| crystal | space group | case | observed | functional | remark | result |
|---|---|---|---|---|---|---|
| monoclinic ZrPtS₄ | P2/m | under biaxial strain of -3% in the (100) plane | - | PBE+D3(BJ) | - | computed energy gap 0.41 eV |
| orthorhombic Hf₂MoMnAl₂ | Amm2 | under biaxial strain of +1% in the (010) plane | - | DFT-PBE | - | net spin moment 0.21 μB per atom |
| hexagonal silica | P6₅22 | [0001] axis strained by +1.5%, remaining dimensions unchanged | - | DFT-PBEsol | - | elastic strain energy 1.694 meV/atom; uniaxial stress (+ tensile, − compressive) 2.305 GPa |
| AlInN2 | R-3m | - | - | DFT (LDA) | - | volume 10.2 A^3/atom |
| orthorhombic YScGaN₃ | Pmmm | - | - | DFT-PBE | - | directional harmonic mean hole mass ⟨1/mh*⟩⁻¹ 0.418 m0 |
| monoclinic LaScBr₄Cl₂ | Pm | uniaxially strained by -1.5% along [001] | - | PW91 | doubtful: the cell may not be fully relaxed | conduction-band effective mass 2.16 m0 |
| zinc-blende gallium arsenide | F4̄3m | - | band gap 1.4 eV (zincblende) | PBE0 | - | computed energy gap 1.46 eV |
| TiSi | Cmmm | - | - | DFT-PBEsol | - | softest optical mode frequency at q = 0 (negative if unstable) 150.9 cm-1 |
| NaCl-type gadolinium arsenide | - | - | - | DFT-PBE | - | computed energy gap 0.00 eV |
| Ca4FeTaO8 | Cmmm | on the lattice of Sr4FeTaO8 | - | DFT-PBEsol | - | net spin moment 0.18 μB per atom |
| orthorhombic Ga₄TeSeS₂ | Ama2 | - | - | DFT-r2SCAN | - | volume 24.0 A^3/atom |
| CdS | P63mc | - | CdS (F-43m): volume 24.81 Å³/atom (diffraction) | DFT-PBE | - | volume 26.2 A^3/atom |
| CsKMgTe2 | P-4m2 | - | - | PBEsol+SOC | - | computed energy gap 1.07 eV |
| bcc titanium | - | - | - | GFN1-xTB (tight binding) | - | elastic constant C11 107.8 GPa; elastic constant C12 153.4 GPa; elastic constant C44 94.01 GPa |
| GeBi2Sb2Te7 | P3m1 | - | - | DFT (LDA) | doubtful: the gap is so narrow that the bands may be inverted | conduction-band effective mass 0.10 m0 |
| trigonal silicon carbide | P3m1 | under biaxial strain of -3% in the (101̄0) plane | unstrained SiC (6H, P63mc): electron mass 0.69 m_e | GFN1-xTB (tight binding) | - | conduction-band effective mass 0.60 m0 |
| rhombohedral In₂Al₃P₂As₃ | R3m | - | - | HSE03 | - | computed Eg^dir 1.559 eV |
| cubic InAl₃As₄ | P4̄3m | - | - | GW (G0W0 from PBE) | - | computed Eg^dir 1.870 eV |
| trigonal Si₆CGe₅ | P3m1 | under biaxial strain of +3% in the (0001) plane | - | GFN1-xTB (tight binding) | - | density of states within about 0.4 eV of the Fermi energy 0.104 states/eV per atom; elastic strain energy 20.78 meV/atom; average of the two in-plane principal stresses (tension taken as positive) 5.004 GPa |
| trigonal Ba₂SrSi₆N₂O₁₂ | P3 | under 3 GPa pressure | - | DFT-PBE | - | conduction-band effective mass 0.49 m0 |
| InGa3S4 | P3m1 | on the lattice of InGa3Se4 | - | DFT (LDA) | - | directional harmonic mean hole mass ⟨1/mh*⟩⁻¹ 0.632 m0 |
| Sc4InN5 | R-3m | -1% biaxial strain in the (0001) plane | - | MACE-MPA-0 (machine-learned potential) | - | elastic strain energy 3.433 meV/atom; average of the two in-plane principal stresses (tension taken as positive) -4.745 GPa |
| cubic FeIr₃ | Pm3̄m | - | - | DFT-PBE | not the ground state | density of states within about 0.2 eV of the Fermi energy 1.226 states/eV per atom; Fermi velocity averaged over the Fermi surface 3.206 10⁵ m/s; near-EF spin polarization 30.23 %; largest local spin magnetic moment μ_spin 2.797 Bohr magnetons |
| Fe5Co4Ni | R-3m | - | - | rSCAN | doubtful: it includes the strain energy of another functional's geometry | ΔHf -0.15 eV atom⁻¹ |